Computed values

Formula, Space group, Case, Functional, Volume [Å3/atom], lab value
tetragonal WSi2, I4/mmm, -1.5% uniaxial strain along [100], optB88-vdW, 14, unstrained WSi2 (I4/mmm): volume 13.48 Å³/atom (diffraction)